Cs2UO4 (cesium uranate) (space group I4/mmm) | r²SCAN+rVV10 | volume 20 Å³/atom
ZrCo2 (space group Fd-3m) | DFT-PBEsol | volume 13 Å³/atom; vs expt.: volume 13.89 Å³/atom (diffraction)
RbScBr3 (space group P63/mmc) | r²SCAN+rVV10 | volume 31 Å³/atom
α-lithium aluminate | r²SCAN+rVV10 | volume 8 Å³/atom; vs expt.: LiAlO2 (P41212): volume 10.52 Å³/atom (diffraction)
Ti2NbO6 (space group Cmmm) | DFT-r2SCAN | volume 11 Å³/atom
LiZr31Ga16 (space group Fmm2) | DFT-r2SCAN | volume 20 Å³/atom
Ag4CdGe2S7 (space group Cc) | r²SCAN+rVV10 | volume 22 Å³/atom; vs expt.: volume 22.37 Å³/atom (diffraction)
Sc4SeS5 (space group C2/m) | DFT-r2SCAN | volume 22 Å³/atom
ScAl2 (space group Cmmm) | DFT-r2SCAN | volume 18 Å³/atom
Mg4NiSn (space group Immm) | DFT-r2SCAN | volume 20 Å³/atom
ScInSn (space group Cmcm) | r²SCAN+rVV10 | volume 23 Å³/atom
CuGeAsSe (space group R3m) | DFT-HSE06 | volume 22 Å³/atom
V54O (space group P4/mmm), NM calculation | DFT-r2SCAN | volume 13 Å³/atom
Na2GeS3 (space group P2_1/c) | DFT-HSE06 | volume 24 Å³/atom
TiGeTe6 (space group C2/m) | r²SCAN+rVV10 | volume 30 Å³/atom
Ni4GeSi3 (space group P21/m) | DFT-r2SCAN | volume 12 Å³/atom